DFT results

HfTi3Si3Ge [Pm]
functional: WC
density of states within about 0.2 eV of the Fermi level: 0.301 states/eV per atom

Cd2HgTe3 [P3m1]
functional: MACE-MPA-0 (machine-learned potential)
volume: 36.9 Å³/atom

Pb2HfTiO6 [I4mm], under 7.5 GPa pressure
functional: rev-vdW-DF2
volume: 12.8 Å³/atom

SrPbTi2O6 [P4/mmm], ordering with P4/mmm symmetry, 67% of pairs unlike
functional: DFT-PBE
volume: 12.4 Å³/atom

CuPt-ordered InGaP2 [R3m], -1.2% biaxial strain parallel to (10-10)
functional: PET-OMat-S+D3(BJ) (machine-learned potential)
energy relative to the unstrained cell: 2.791 meV/atom
mean in-plane stress, positive in tension: -1.662 GPa

NaInSe2 [R-3m], uniaxial ε_[1-100] = +2.4%, ε⊥ = 0
functional: PET-OMat-S+D3(BJ) (machine-learned potential)
lowest optical phonon at the zone centre (negative if imaginary): 89.11 cm⁻¹

2H-ZnS, under uniaxial strain of +2.4% in the [11-20] direction
functional: DFT (r2SCAN)
volume: 19.6 Å³/atom
experimental value: unstrained ZnS (P63mc): volume 19.81 Å³/atom (diffraction)

HfCoGe2Si2 [R3m], -1% biaxial strain parallel to (11-20)
functional: DFT-PBE
density of states within about 0.2 eV of the Fermi level: 0.281 states/eV per atom
energy relative to the unstrained cell: 2.478 meV/atom
mean in-plane stress, positive in tension: -2.390 GPa

ScAlGa6O12 [P1], +1.5% biaxial strain parallel to (001)
functional: DFT-PBE
volume: 11.3 Å³/atom

TaVW2 [Pmmm]
functional: vdW-DF
formation energy: -0.06 eV/atom

Ni3Sn2Bi2 [Cm], +3% uniaxial strain along [100]
functional: DFT-PBE
volume: 20.7 Å³/atom

CsCl-type ScAl, +4.5% biaxial strain parallel to (111)
functional: DFT (r2SCAN)
volume: 20.8 Å³/atom

AuCuSn8 [C222], shear strain of +3% between the [100] and [001] directions
functional: PET-OMat-S (machine-learned potential)
energy relative to the unstrained cell: 1.351 meV/atom
shear stress: 0.574 GPa

WVS2Te2 [P-6m2]
functional: DFT (r2SCAN)
magnetic moment: 0.17 μB/atom

Mo2SSe3, ultrathin sheet
functional: DFT-PBEsol
remark: doubtful
electron affinity: 3.73 eV

PdNiSi2 [P4mm]
functional: DFT-PBE
lowest optical phonon at the zone centre (negative if imaginary): 141.8 cm⁻¹

HfTiNb2Si8 [Imm2]
functional: MACE-MPA-0 (machine-learned potential)
remark: without LO-TO splitting
highest zone-center phonon: 412 cm-1

HfO2 [P42/nmc], +4.5% shear strain between [100] and [001]
functional: PET-OMAD-S (machine-learned potential)
remark: without LO-TO splitting
highest zone-center phonon: 660 cm-1
experimental value: unstrained HfO2 (monoclinic, P21/c): highest zone-centre phonon 774 cm⁻¹ (highest Raman-active mode, Raman spectroscopy)

CsRbH2 [P4/mmm]
functional: PET-OMat-S (machine-learned potential)
elastic constant C44: 2.05 GPa
Poisson's ratio (Hill average): 0.259
longitudinal speed of sound in a polycrystal: 2.506 km/s
transverse speed of sound in a polycrystal: 1.429 km/s
elastic Debye temperature: 158.9 K

HgIn [P-6m2]
functional: DFT-PBE
lowest optical phonon at the zone centre (negative if imaginary): 32.20 cm⁻¹

Ti3Zn [Pmm2]
functional: DFT (r2SCAN)
density of states within about 0.2 eV of the Fermi level: 0.857 states/eV per atom
mean Fermi velocity: 1.597 10⁵ m/s

MgZn3O4 [P3m1], (11-20)-plane biaxial strain: -3.6%, cell clamped out of plane
functional: DFT-PBEsol
hole mass (harmonic mean over directions): 0.780 m_e
energy relative to the unstrained cell: 31.63 meV/atom
mean in-plane stress, positive in tension: -12.26 GPa

ReCuPt4Ga2 [R-3m]
functional: DFT-PBEsol
remark: doubtful
density: 16.79 g/cm³
lattice constant c: 21.68 Å

ZrW [Cmmm]
functional: DFT-PBE
density of states within about 0.2 eV of the Fermi level: 1.246 states/eV per atom
mean Fermi velocity: 5.014 10⁵ m/s
shear modulus (Hill average): 47.75 GPa
Young's modulus (Hill average): 130.9 GPa
Poisson's ratio (Hill average): 0.371
longitudinal speed of sound in a polycrystal: 4.361 km/s

TiW2HfSi4 [Pmm2]
functional: DFT (LDA)
volume: 15.0 Å³/atom

Ba2EuSi6 [P-3m1]
functional: DFT-PBEsol
density: 4.784 g/cm³
mean distance to the nearest neighbour: 2.655 Å
lattice constant a: 4.032 Å
lattice constant c: 14.67 Å
mean distance from the Eu site to its 6 nearest neighbours: 3.022 Å

K2TaNbO6 [P4mm], +1% biaxial strain parallel to (001)
functional: DFT (r2SCAN)
energy relative to the unstrained cell: 2.934 meV/atom
mean in-plane stress, positive in tension: 4.031 GPa

Pd2GaSb [Pmn2_1]
functional: vdW-DF-cx
remark: doubtful: it includes the strain energy of another functional's geometry
formation energy: -0.44 eV/atom

Sb2S3, ultrathin sheet, in-plane strain: +1%, biaxial
functional: PW91
electron affinity: 5.41 eV

CuInSe2 [P6_3/mmc]
functional: DFT-PBE
volume: 27.6 Å³/atom
experimental value: CuInSe2 (I-42d): volume 24.29 Å³/atom (diffraction)

SnSiGe2 [P-4m2]
functional: DFT-PBEsol
remark: doubtful: it includes the strain energy of another functional's geometry
formation energy: 0.07 eV/atom

CdZn5S3Se3 [Cm]
functional: PW91
electron effective mass: 0.14 m_e